{"compound": "Sc5SbS4", "space_group": "Immm", "method": "r²SCAN", "modulus of rigidity (G) [GPa]": 54, "Young's modulus (Y) [GPa]": 136}
{"compound": "CsYZnTe3", "space_group": "Cmcm", "method": "r²SCAN+rVV10", "heat of formation [eV/atom]": -1.31}
{"compound": "ilmenite-type TiSnO3", "space_group": "R-3", "method": "HSE06+D3", "HSE06 maximum zone-center phonon frequency without the non-analytical term correction [cm^-1]": 730, "HSE06-calculated ratio of the strongest infrared line's strength to the summed strength of all lines [%]": 34, "band strength A of the most intense infrared absorption with the HSE06 hybrid functional [km/mol per formula unit]": 2679, "HSE06 total integrated infrared absorption intensity per unit volume [km/mol per Å³]": 106.44, "experiment": "highest zone-centre phonon = 706 cm⁻¹ (powder, 300 K, Raman)"}
{"compound": "9R-BaGeO3", "space_group": "R-3m", "method": "r²SCAN", "lattice thermal conductivity κa at 300 K from r2SCAN BTE calculations [W/(m K)]": 5.05, "b-axis κl at T = 300 K obtained by solving the BTE with the r²SCAN functional [W/(m K)]": 5.05, "κL along c at 300 K (r2SCAN-BTE) [W/(m K)]": 5.18, "Λ at κ_cum/κL = 0.5 (r2SCAN phonon BTE, 300 K) [nm]": 30.4, "mean κ_lat at 300 K with no phonon–isotope scattering (r2SCAN phonon BTE) [W/(m K)]": 5.13, "four-phonon (4ph) share of scattering among the phonons responsible for heat transport at 300 K from the Peierls–Boltzmann equation in r2SCAN [%]": 6.3}
{"compound": "rock-salt ScP", "space_group": "Fm-3m", "method": "r²SCAN", "density [g cm⁻³]": 3.35, "decomposition energy (negative if stable) [meV/atom]": -268, "atomization energy per atom [eV/atom]": 5.40, "electronic density of states at the Fermi level N(EF) [per eV per atom]": 0.10, "experiment": "density = 3.28 g/cm³ (X-ray), cohesive energy = 1062 kJ/mol (heats of formation)"}
{"compound": "chalcopyrite zinc silicon arsenide", "method": "r²SCAN+rVV10", "mean atomic volume [Å^3/atom]": 21.2}
{"compound": "beta-zirconium molybdate", "method": "r²SCAN", "magnetic moment [Bohr magnetons per atom]": 0.00}
{"compound": "CALGO", "space_group": "Aem2", "method": "r²SCAN", "density [g cm⁻³]": 6.01, "decomposition energy (negative if stable) [meV/atom]": 5, "atomization energy per atom [eV/atom]": 6.48}
{"compound": "Tl2ThTe3", "space_group": "C2/m", "method": "perturbation theory (r²SCAN)", "high-frequency dielectric constant ε∞ used in the AMSET calculation": 9.4}
{"compound": "bismuth titanium niobate (110) surface", "space_group": "P2_1", "method": "r²SCAN+rVV10", "γ_surf [J/m²]": 1.09}
{"compound": "Ag2GaAlTe4 (110) surface", "space_group": "I-4", "method": "r²SCAN", "remark": "perhaps lowered by a distortion", "γ_surf [J/m²]": 0.47}
{"compound": "ScHf", "space_group": "P-6m2", "system": "(10-10) surface", "method": "r²SCAN", "γ_surf [J/m²]": 1.63}
{"compound": "Ba3SrRe2O9", "space_group": "P-3m1", "system": "(10-11) surface", "method": "r²SCAN", "γ_surf [J/m²]": 0.93}
{"compound": "CoNi3Si8", "space_group": "Pm-3m", "method": "r²SCAN, quasi-harmonic to first order", "r²SCAN orientation-averaged coefficient of linear thermal expansion at 300 K [ppm/K]": 9.1, "mean linear CTE (300–1000 K, r2SCAN) [ppm/K]": 10.4, "r2SCAN-calculated mean Grüneisen constant at 300 K": 1.71, "r2SCAN thermal pressure coefficient at 300 K [MPa/K]": 4.65}
{"compound": "Al4CO4", "space_group": "Cmc21", "method": "r²SCAN", "density [g cm⁻³]": 2.74, "decomposition energy (negative if stable) [meV/atom]": -2, "atomization energy per atom [eV/atom]": 6.21}
{"compound": "K6Co2O5", "space_group": "P4_2/mnm", "method": "PBEsol+DMFT at 600 K with no U on the anions, paramagnetic, at long wavelengths", "long-wavelength index of refraction from dynamical mean-field theory": 1.883}